Simulation summary

1. C6H11NSe5 (space group No. 1), P = 4 GPa: r2SCAN+D3(BJ) average volume per atom 11 Å^3/atom
2. Li3SbTe4 (space group No. 65): PET-MAD-S 1.6 (machine-learned potential) average volume per atom 26 Å^3/atom
3. Bi2Te3-type In2Te3 (space group No. 166), P = 1 GPa: LDA average volume per atom 29 Å^3/atom [expt.: In2Te3 (F-43m) at ambient pressure: volume 35.18 Å³/atom (diffraction)]
4. C6N6O3 (space group P21): HSE06+D3 average volume per atom 13 Å^3/atom